Computed values

Compound & Space group & System & Method & Result & measured \\
\hline
Y2O3 & P-4m2 & - & PBEsol & incompressibility 117 GPa & Y2O3 (Ia-3): bulk modulus 145 GPa \\
CaCuO2 & P4/mmm & - & r2SCAN & incompressibility 137 GPa & bulk modulus 96 GPa \\
cubic perovskite CsHgF$_{3}$ & - & (001) plane strained biaxially by +2.4% & HSE06@PBE & theoretical direct gap E$_{g}$,dir 4.803 eV & - \\
GeSnS2Se2 & - & sheet & LAK & CBM depth below vacuum 5.4 eV & - \\
TaSi$_{4}$C$_{5}$ & Imm2 & - & PBEsol & formation energy 0.0 eV per atom & - \\
hafnium ditelluride & P-3m1 & -1.5% [1-100] uniaxial strain & PBE+D3(BJ) & unit-cell parameter a 3.843 Å; lattice constant c 6.570 Å; D$_{calc}$ 8.494 g/cm3; ⟨d$_{NN}$⟩ 2.859 Å; d$_{min}$(Hf–first shell) 2.859 Å; longest Hf bond length in the first coordination shell 2.869 Å & unstrained HfTe2 (octahedral, P-3m1): a = 3.949, c = 6.651 Å (metal-rich sample) \\
Ti4InAlC2 & P-6m2 & -1.5% biaxial strain in the (0001) plane & PET-OMAD-S (machine-learned potential) & volume 14 Å3/atom & - \\
NiCu$_{2}$Al & P2/m & (010) plane strained biaxially by +1.2% & optB88-vdW & near-Fermi-level density of states (DOS, window half-width ≈ 0.2 eV) 0.435 states/eV per atom; Fermi-surface average of v$_{F}$ 5.450 10⁵ m/s; ΔE vs. the undeformed cell 2.310 meV per atom; mean in-plane stress σ$_{∥}$ (positive = tensile) 2.470 GPa & - \\